First-principles data

At the HSE06+D3(BJ) level, triclinic C4H5N3O2 (P1, triclinic) (at 1.5 GPa) shows a volume of 8.8 A^3/atom. As measured, C4H5N3O2 (P1) at ambient pressure has a volume of 9.69 Å³/atom (105 K, diffraction).
According to r2SCAN meta-GGA, MoMnBr5 (C2/c) has a density ρ of 4.117 g/cc, a mean nearest-neighbor separation of 2.532 Å, a lattice parameter a of 10.04 Å, a b-axis length of 10.09 Å, a c-axis lattice parameter of 10.10 Å and an angle between the a and c axes of the conventional cell of 119.7 °.
At the PBEsol+DMFT level, triclinic Ca2AlCrF10 (P-1, triclinic) (at 3 GPa) shows a calculated energy gap of 4.62 eV.
According to r2SCAN meta-GGA, tetragonal ordered Hf0.5Ti0.5GeO4 (I-4, tetragonal) (+1.6% biaxial strain in the (001) plane) has a reflectance R at λ = 589 nm of 16.95 %, a refractive index n (λ = 589 nm) of 2.399, an extinction coefficient κ (λ = 589 nm) of 0.000 and a refractive index n (λ = 193 nm) of 2.140.
According to PET-OMat-S (machine-learned potential), rhombohedral GaIn4AsBi4 (R3m, rhombohedral) has an incompressibility of 32 GPa.
According to r2SCAN meta-GGA, monoclinic Si2PN3 (P21, monoclinic) has a photon energy at which the absorption coefficient reaches 10 μm⁻¹ of 3.155 eV, a reflectance R at λ = 589 nm of 22.76 %, a refractive index n (λ = 589 nm) of 2.825, an extinction coefficient κ (λ = 589 nm) of 0.000, a refractive index n (λ = 193 nm) of 2.693 and an extinction coefficient κ (λ = 193 nm) of 1.716.
At the PET-MAD-S 1.6 (machine-learned potential) level, monoclinic ordered In0.25Al0.5Ga0.25As0.5P0.5 (Cm, monoclinic) shows a volume of 22.9 A^3/atom.
At the r2SCAN meta-GGA level, rhombohedral LaTlS2 (R-3m, rhombohedral) (P2/m order with 50% unlike pairs) shows a c-axis lattice parameter of 21.11 Å, a density ρ of 5.749 g/cc and a mean nearest-neighbor separation of 3.004 Å.
At the r2SCAN meta-GGA level, trigonal AlRu2MoN4 (P3m1, trigonal) (on the lattice of CrRu2MoN4) shows a mean nearest-neighbor separation of 2.016 Å and an average Al-site bond length (6 nearest neighbors) of 2.034 Å.
At the HSE06 hybrid DFT level, MnAuNiAl (Pmmm) (on the lattice of MnRhNiAl) (remark: doubtful: it relaxed to a cell whose proportions differ from the given one's by over 8%) shows a calculated energy gap of 0.00 eV.
According to MACE-MPA-0 (machine-learned potential), RbLiO6 (C2/m) (remark: doubtful: it relaxed to a cell whose proportions differ from the given one's by over 8%) has a volume of 16.0 A^3/atom.
At the r2SCAN meta-GGA level, tetragonal ZnSnBi2 (I-42d, tetragonal) shows a lattice parameter a of 6.504 Å, a c-axis lattice parameter of 13.12 Å, a density ρ of 7.203 g/cc and a mean nearest-neighbor separation of 2.777 Å.